Simulation summary

GGA-PBEsol gives the monoclinic ZnWO₄ (001) surface (10.0 Å slab) (remark: doubtful: it includes the strain energy of another functional's geometry) a surface energy σ of 1.18 J/m2.
B3LYP gives BN in P-6m2 a theoretical maximum gap around the Fermi energy of 6.082 eV and a theoretical E_gap (HOMO-LUMO) of 6.082 eV. As measured, BN (P-6m2) has an optical gap of 6.04 eV (deep-UV cryogenic micro-photoluminescence of the exciton).
PET-OMat-S (machine-learned potential) gives Fe₂CoNi in Cmcm, #63 (remark: without LO-TO splitting) a highest-frequency Γ mode without LO–TO splitting of 287 cm^-1.
GGA-PBEsol gives SnSiO₄ in Cmmm, #65 an average volume per atom of 9.9 Å^3/atom.
PET-OMAD-S (machine-learned potential) predicts that ZrSnS₄ in Imma, #74 has a polycrystalline shear modulus in the Voigt-Reuss-Hill approximation of 26.92 GPa, an E_Hill of 66.37 GPa, a Hill-averaged Poisson ratio of 0.233, a longitudinal sound velocity v_l (polycrystalline) of 4.350 km/s, a transverse sound velocity v_t of the polycrystalline aggregate of 2.568 km/s and a Debye temperature (elastic) of 298.2 K.
r²SCAN gives a 2D sheet of monoclinic InSe in C2/m, #12 (2-layer stack) a theoretical band gap of 1.85 eV. Experimentally, InSe (layered, R3m) has an optical gap of 1.73 eV (few layers, 3 layers, 8 K, photoluminescence).
HSE06@PBE gives a 2D sheet of WO₂ in R3m, #160 (4-layer stack) (remark: doubtful: the step to a band edge, which was taken from another method's bands, may not hold here) an electron affinity χ of 4.54 eV.
r²SCAN gives In₅GaAl₂P₆Sb₂ in Fmm2, #42 (remark: doubtful) a hole eff. mass (directional harmonic avg.) of 0.303 mₑ.